Simulation summary

Formula & Symmetry & Case & Functional & Remark & Result & measured \\
\hline
Na$_{2}$In$_{3}$SnPb$_{2}$ & Pmmm, #47 & - & PBE+D3(BJ) & doubtful: it includes the strain energy of another functional's geometry & ΔH$_{mix}$ relative to Na$_{2}$In$_{3}$Pb$_{3}$ (Pmmm) and Na$_{2}$In$_{3}$Sn$_{3}$ (Pmmm) 2.075 meV/atom & - \\
Ga$_{2}$Se$_{3}$ & P6$_{1}$22, #178 & (0001) slab, 6.4 Å film & HSE06@PBE & - & theoretical electronic band gap 2.63 eV & bulk Ga2Se3 (phase not stated): band gap = 1.98 eV \\
tetragonal CsO$_{2}$ & - & (1 0 0) slab, 4.5 Å film & optB86b-vdW & - & E$_{vac}$ − E$_{F}$ 3.68 eV & - \\
Sc$_{3}$AlN$_{4}$ & R-3m, #166 & - & PBEsol & - & mean atomic volume 10.4 A^3/atom & - \\
Na$_{2}$LiRh$_{3}$O$_{6}$ & C2/m, #12 & neutral $\mathrm{Rh_{Na}}$ defect, 36-atom cell, from the pure elements & MACE-MPA-0 (machine-learned potential) & - & formation energy 4.62 eV & - \\
Cs$_{2}$HgO$_{2}$ & I4/mmm, #139 & - & CHGNet 0.3.0+D3(BJ) (machine-learned potential) & - & mean atomic volume 28.1 A^3/atom & volume = 27.46 Å³/atom (diffraction) \\
Sb$_{2}$Te$_{3}$ & R-3m, #166 & two-dimensional crystal, 2 layers & PBE+D3(BJ) & - & cleavage energy 0.48 J/m² & - \\
SnSiGe$_{2}$ & R3m, #160 & - & PBEsol & - & mean atomic volume 24.8 A^3/atom & - \\
Ag2AlGaTe4 & I-4 & neutral Ag vacancy (site 2 of 2), 32-atom cell & r²SCAN & - & average outward movement of the atoms coordinating the defect site -0.187 Å; max. displacement of host atoms 0.203 Å & - \\
BN & F-43m, #216 & (1 1 0) slab, 5.1 Å film & PBE & - & ionization energy 6.46 eV & - \\
ZrOs2 & P63/mmc & (10-10) surface, 9.0 Å film & MACE-MPA-0 (machine-learned potential) & - & surface energy 2.41 J/m² & - \\
wadsleyite (Mg2SiO4) & Imma & Ga substituting for Mg (site 1 of 3), 1 in 8 & PBEsol & - & lattice parameter a 5.774 Å; length of lattice vector b 11.50 Å; cell length c 8.337 Å; average distance from the impurity site to the 6 nearest atoms 2.151 Å; change in average atomic volume 2.371 % & - \\
Pt2Si & I4/mmm & neutral Si vacancy, 24-atom cell & PBEsol & - & average outward movement of the atoms coordinating the defect site -0.043 Å; max. displacement of host atoms 0.043 Å & - \\
HgP$_{4}$ & P2$_{1}$/c, #14 & - & PBEsol & - & theoretical electronic band gap 0.43 eV & - \\
BeTiB & P-6m2, #187 & (11-20) slab, 8.2 Å film & LDA & - & E$_{vac}$ − E$_{F}$ 4.50 eV & - \\
FeAlO$_{2}$Cl$_{2}$ & Pmm2, #25 & two-dimensional crystal, 1 layer & rev-vdW-DF2 & not the ground state; doubtful & total magnetic moment per atom 0.74 μ_B/atom & - \\